Computed values

Ag in Im3̄m, No. 229 | LDA | atomic volume 16.1 Å³/atom [experiment: Ag (Fm-3m): volume = 17.05 Å³/atom (293 K, diffraction)]
intermetallic La₃Ru₂Zn₄ in C2/m, No. 12 | r2SCAN | compression modulus 65 GPa
intermetallic MoPd in Pmma, No. 51, +4.5% biaxial strain in the (100) plane, other dimensions held | r2SCAN | electronic DOS in a window of about ±0.2 eV centered on the Fermi energy 0.832 states/eV per atom | average band velocity magnitude at E_F 3.561 10⁵ m/s | energy relative to the unstrained structure 90.87 meV/atom | mean in-plane normal stress in the tension-positive convention 18.85 GPa
InAl₄N₂As₃ in I4̄m2, No. 119 | LDA | elastic stiffness constant C33 108.8 GPa | elastic stiffness constant C44 48.26 GPa | Poisson's ratio (Voigt–Reuss–Hill average) 0.333 | Vickers hardness (empirical model) 5.538 GPa | polycrystalline longitudinal sound velocity 5.657 km/s | polycrystalline shear wave velocity 2.829 km/s
TaNb₃As₂P₂ in Cm, No. 8, +2.25% biaxial strain in the (001) plane, other dimensions held | r2SCAN | energy relative to the unstrained structure 20.30 meV/atom | mean in-plane normal stress in the tension-positive convention 8.504 GPa
rock-salt SrO in Fm-3m, +1% biaxial strain in the (110) plane | r2SCAN (remark: doubtful) | electron band mass 0.52 m_e [experiment: unstrained SrO (Fm-3m): electron mass = 0.77 m_e (polaron, Hall mobility)]
EuMg₂Ge₂ (europium magnesium germanide) in I4/mmm, No. 139 | HSEsol | magnetization M 1.43 μB/atom
BaSnCl4 in P4/mmm | LDA | lowest zone-centre optic mode frequency (negative when imaginary) 44.78 cm⁻¹